Calculated properties

According to PET-OMat-S (machine-learned potential), Al5N2As3 [Imm2] (remark: without LO-TO splitting) has a highest optical phonon frequency at Γ of 669 cm^-1.

At the EV93 level, θ-manganese mononitride (+1.5% [110] uniaxial strain) shows a D(E) averaged from about 0.4 eV below to about 0.4 eV above EF of 0.357 states/eV per atom and a maximum site-projected spin moment of 3.389 μ_B. Experiment gives unstrained MnN (theta-MnN, tetragonally distorted NaCl type, I4/mmm) an ordered moment of 3.3 μB (for Mn, 300 K, neutron powder diffraction).